Simulation summary

Within BEEF-vdW, GaMgNiO4 (Imma) (-0.5% (100) biaxial strain) is found to have a density of states within about 0.4 eV of the Fermi level of 0.189 states/eV per atom, a spin polarisation near the Fermi level of 79.88 % and a largest spin moment on one atom of 0.768 μB.
Within PBEsol+D3(BJ), brownmillerite Sr2In2O5 (Ima2) (+1.6% biaxial strain in the (100) plane) is found to have a theoretical smallest direct gap of 1.069 eV.
Within r²SCAN+rVV10+SOC, CO14 (R-3m) is found to have a volume of 12.1 Å³ per atom.
In3Al4P4As3 (R3m) (at 6 GPa) was studied in DFT (r2SCAN), where its electron effective mass equals 0.34 electron masses.
double perovskite AgBr6Cs2Sc was studied in DFT-PBEsol, where its hole mass (harmonic mean over directions) equals 0.636 m_e.
Al2IrMn2PtRh2 (P-4m2) was studied in AM05, where its volume equals 13.5 Å³ per atom.
Hf3Zr3Ge2Si (P-62m) was studied in PET-OMat-S (machine-learned potential), where its lowest optical phonon at the zone centre (negative if imaginary) equals 79.91 cm⁻¹.
MnRu3V2 (P4/mmm) was studied in PET-OMat-S (machine-learned potential) (remark: not the ground state), where its lowest optical phonon at the zone centre (negative if imaginary) equals 100.4 cm⁻¹.
NbSe4Sn2Te2 (P3m1) was studied in TM, where its density of states within about 0.2 eV of the Fermi level equals 0.417 states/eV per atom.
Within r²SCAN+D3(BJ), C5H4N2O3S2 (P-1) (at 1 GPa) is found to have a volume of 10.3 Å³ per atom. As measured, C5H4N2O3S2 (P-1) at ambient pressure has a volume of 11.38 Å³/atom (293 K, diffraction).
Within PET-MAD-S 1.6 (machine-learned potential), Al4In2PSb5 (P3m1) is found to have a formation energy of -0.23 eV per atom.
Within DFT (r2SCAN), Se2Sn4Te3Zn (R3m) is found to have a formation energy of -0.31 eV per atom.
Within DFT (LDA), BrClGa2Te2 (P-1) (P-1 chemical order, 50% hetero-pairs) (remark: doubtful: it includes the strain energy of another functional's geometry) is found to have a formation energy of -0.67 eV per atom.
Within DFT-PBEsol, La2NaTe4Tl (P2/m) (remark: doubtful) is found to have an electron effective mass of 0.56 electron masses.
Within DFT (r2SCAN), GeMg4O5 (I4/mmm) (external pressure of 20 GPa) is found to have a change in volume of -9.964 %.
Within PBEsol+SOC, Al3Co3Ni2Ti2 (P4mm) is found to have a magnetic moment of 0.00 μB per atom.
Within DFT (r2SCAN), S4TaV (P2/c) is found to have a lattice constant a of 5.471 Å, a lattice constant b of 6.905 Å, a lattice constant c of 5.803 Å, a density of 5.456 g/cm³ and a mean distance to the nearest neighbour of 2.307 Å.
Within MS-PBEl, AsGeTe2Zr2 (P-4m2) is found to have a reflectance at 589 nm of 51.37 %, a refractive index at 589 nm of 4.181, an extinction coefficient at 589 nm of 2.747, a refractive index at 193 nm of 1.277 and an extinction coefficient at 193 nm of 2.659.
Within AK13, BaPb2SeTe2 (Immm) (lattice fixed to that of SrPb2Te2Se) (remark: doubtful) is found to have a hole mass (harmonic mean over directions) of 0.315 m_e.
Al2GaIn5N2P6 (Cm) (ε_[001] = -2%, uniaxial) was studied in hybrid DFT (HSE06), where its theoretical band gap equals 0.00 eV.
C10H12N2 (Cc) (at 0.5 GPa) was studied in r²SCAN+D3(BJ), where its longest distance from H to its first shell of neighbours equals 1.096 Å and its change in volume equals -2.741 %.
Within r²SCAN+rVV10, MgCdScN (R3m) is found to have a density of states within about 0.4 eV of the Fermi level of 0.510 states/eV per atom.
Within DFT (r2SCAN), Al4Co2TaTi (Pmm2) is found to have a theoretical band gap of 0.00 eV.
F6HgZr (P-31c) was studied in HSE06+BSE, where its binding energy of the lowest direct exciton equals 2.052 eV, its energy of the lowest bright exciton equals 3.803 eV and its refractive index at 589 nm with excitons equals 1.675.
TaNbPd6 (P21/m) was studied in DFT (r2SCAN), where its shortest distance from Ta to its first shell of neighbours equals 2.743 Å and its longest distance from Ta to its first shell of neighbours equals 2.830 Å.
Within DFT-PBEsol, FeGaSnZr6 (P-6) (-2% (0001) biaxial strain) is found to have a volume of 19.7 Å³ per atom.
Within DFT (r2SCAN), Cu3Au-type Pt3Ti is found to have a reflectance at 589 nm of 61.60 %, a refractive index at 589 nm of 5.420, an extinction coefficient at 589 nm of 3.904, a refractive index at 193 nm of 1.262 and an extinction coefficient at 193 nm of 1.894.
Within DFT (r2SCAN), Ag2AsK2PRb2 (P1) (P1 chemical order, 50% hetero-pairs) is found to have an energy relative to the Pm order of 0.263 meV/atom.
Within r²SCAN+SOC, α-CdO4U (+4.5% equibiaxial strain in (0001), other strain components zero) (remark: doubtful) is found to have an electron effective mass of 5.97 electron masses.
Within DFT-PBEsol, monoclinic NiO4W (ε_[010] = +4.5%, uniaxial) is found to have an electron effective mass of 0.93 electron masses.
Within GW (G₀W₀@PBE), 3R-CuO2Y (+2.4% (10-10) biaxial strain) is found to have a theoretical band gap of 3.73 eV. In the lab, unstrained CuO2Y (phase not stated) shows an optical gap of 3.5 eV.
ClCs2I3Zn (Immm) was studied in rSCAN, where its hole mass (harmonic mean over directions) equals 4.068 m_e.